Calculated properties

Calculations on AgCs2SbCl6 double perovskite (at 4 GPa) with r2SCAN yield a calculated direct band gap of 2.601 eV.
With PET-OMat-S (machine-learned potential), we obtain for TiAgAl2 in P-6m2 a lowest ω_opt(Γ) (< 0 if imaginary) of 91.20 cm⁻¹.
With PBEsol, we obtain for ordered InP0.5As0.5 in R-3m, No. 166 a K0 of 78 GPa.
Calculations on NaNCO in R3m, No. 160 (at 7.5 GPa) with r2SCAN yield a direction-averaged hole mass mh (harmonic mean) of 1.874 m_0.
Calculations on luzonite Ga0.75Al0.25As with HSE06@PBE yield a calculated E_gap of 1.6 eV. As measured, Ga0.75Al0.25As (alloy, F-43m) has a band gap of 1.81 eV (film, 300 K, direct, reflectivity).
With rigid-ion Morse (force field), we obtain for rocksalt MgO (-1% biaxial strain in the (001) plane) a V/N of 9 Å^3/atom. Experiment gives unstrained MgO (Fm-3m) a volume of 9.34 Å³/atom (diffraction).
Calculations on zircon-type LuPO4 (at 3 GPa) with PBE yield a V/N of 12 Å^3/atom. In experiments on LuPO4 (I41/amd) at ambient pressure, the volume is 11.44 Å³/atom (298 K, diffraction).
Calculations on AlNbC in P4/nmm, No. 129 with PBE yield a calculated E_gap of 0.0 eV.
With PBEsol, we obtain for Heusler Ni2LiGe an elastic tensor component C44 of 112.6 GPa and a VRH Poisson's ratio of 0.359.
With PBEsol, we obtain for B2 ZnNi a volumetric mass density of 8.978 g/cm³, an average nearest-neighbor distance ⟨dNN⟩ of 2.461 Å, a lattice parameter a of 2.842 Å and a mean Zn-site bond distance (CN = 8) of 2.461 Å. Experimentally, ZnNi (Pm-3m) has a = 2.914 Å (β, CsCl type, high-temperature phase).
With revPBE+D3(BJ), we obtain for AlLaGe in I41md, No. 109 (+2.4% biaxial strain in the (001) plane) a calculated E_gap of 0.0 eV. When unstrained AlLaGe (I41md) is measured, the band gap is 0 eV (a metal, no gap).
Calculations on PdS in P42/mmc, No. 131 with revPBE yield a calculated E_gap of 0.0 eV. Experimentally, PdS (P42/m) has a band gap of 1.6 eV.